Calculated properties

| Formula | Symmetry | Case | Functional | Remark | Result | expt. |
|---|---|---|---|---|---|---|
| CuSn₃O₄ | P4mm | - | r2SCAN+rVV10 | - | density of states within about 0.4 eV of the Fermi energy 0.195 states/eV per atom | - |
| tungsten disulfide | P6₃/mmc | - | DFT-LDA | - | calculated widest band gap in the vicinity of the Fermi level 0.800 eV; calculated ε(lowest unoccupied) − ε(highest occupied) 0.800 eV | band gap 1.38 eV |
| scandium nitride | - | film, in (001) orientation,, roughly 14 angstroms thick | HSE03 | - | ionization energy 3.95 eV | - |
| AgCu₃Ni₂Sn₂ | Pm | neutral Sn-on-Ni antisite defect (site 2 of 2), 32-atom supercell, referenced to the pure elements | r²SCAN | doubtful: it includes the strain energy of another functional's geometry | formation energy E_f 1.87 eV | - |